DFT results

Within PET-OMat-S (machine-learned potential), CdSnMoO6(11-20) (space group P312, no. 149) (10.7 Å film) is found to have a surface energy per unit area of 0.84 J/m^2.
Within r2SCAN, P substituting for Si (site 7 of 8) in GeSi2 (space group P3m1) (12.5% P) (remark: doubtful) is found to have a total magnetic moment per cell of 0.139 μB and a maximum site-projected spin moment of 0.021 μB.
LiH2N (space group Fddd, no. 70) was studied in PBEsol, where its ρ equals 1.235 g/cm^3, its mean distance to the closest neighbouring atom equals 1.286 Å, its length of lattice vector a equals 6.680 Å, its b equals 7.081 Å and its average bond length from Li to its 10 closest atoms equals 2.261 Å. Experimentally, LiH2N (tetragonal, I-4) has a density of 1.18 g/cm³.
Within r2SCAN, aluminum incorporated on the gallium sublattice in Li2AuGa (space group F-43m, no. 216) (1 in 8) is found to have a DOS within ~0.4 eV of E_F of 0.292 states/eV per atom.
Phosphorus incorporated on the sulfur sublattice in Mo2SSe3 (space group P3m1, no. 156) (1 in 4) was studied in r2SCAN+D3(BJ), where its calculated largest gap near E_F equals 0.446 eV and its calculated occupied-unoccupied gap equals 0.000 eV.
Within r2SCAN+rVV10, In substituting for Sn in ZrSnS4 (space group P3m1) (1 in 4) (remark: doubtful: the moment doesn't fit the electron count, so bands are partly filled on this k-mesh) is found to have a total magnetic moment per cell of 0.628 μB and a maximum site-projected spin moment of 0.071 μB.
A sheet of Y4ClF3 was studied in SevenNet-0 (machine-learned potential) (remark: doubtful: the cell and its end members may not have kept one structure), where its mixing enthalpy ΔH_mix with respect to YCl and YF in the same 2D structure equals -6.994 meV atom⁻¹.
Within PBEsol, AgInTe2 (space group P-4m2) is found to have a compression modulus of 45 GPa. In the lab, AgInTe2 (chalcopyrite, I-42d) shows a bulk modulus of 29.6 GPa.
Within PBE, WGeSi(110) (space group I4mm, no. 107) (4.6 Å film) is found to have a mean distance to the closest neighbouring atom of 2.540 Å, a slab thickness between the outermost nuclei of 3.044 Å and a minimum atomic pair distance r_min of 2.485 Å.
ScGaN2 (space group P3m1, no. 156) was studied in PBE, where its calculated VBM–CBM gap equals 2.05 eV.
A (100)-oriented slab of Fe4Ni (about 12 Å thick ({211} on the underlying cubic axes), with Mn for the outermost Fe) was studied in PBEsol, where its DOS within ~0.2 eV of E_F equals 1.480 states/eV per atom, its spin polarisation near the Fermi level equals -2.22 % and its maximum site-projected spin moment equals 2.433 μB.
ZrTiC2 (space group Pmmn) was studied in PBEsol, where its length of lattice vector a equals 3.265 Å, its b equals 4.881 Å, its c-axis length equals 5.655 Å, its ρ equals 6.010 g/cm^3, its mean distance to the closest neighbouring atom equals 2.210 Å and its minimum atomic pair distance r_min equals 2.177 Å.
The (110) surface of ZnO (space group F-43m) (9.7 Å film) was studied in r2SCAN, where its calculated VBM–CBM gap equals 1.55 eV. In the lab, bulk ZnO (zinc blende, F-43m) shows a band gap of 3.27 eV.
cubic CdS(110) (space group F-43m, no. 216) (10.3 Å film) was studied in PW91, where its electron affinity equals 4.34 eV. Measurements on CdS (P63mc) find an electron affinity of 4.5 eV (approximate value).
Within PBEsol, ThCr2Si2-type BaPd2As2(100) (4.5 Å film) is found to have a surface energy per unit area of 0.72 J/m^2.
defect stannite ZnIn2Se4 was studied in r2SCAN, where its length of lattice vector a equals 5.809 Å, its c-axis length equals 11.44 Å, its ρ equals 5.257 g/cm^3, its mean distance to the closest neighbouring atom equals 2.510 Å and its minimum atomic pair distance r_min equals 2.471 Å. As measured, ZnIn2Se4 (I-42m) has a = 5.711, c = 11.421 Å (powder X-ray diffraction). As measured, ZnIn2Se4 (defect chalcopyrite, I-4) has a density of 5.44 g/cm³.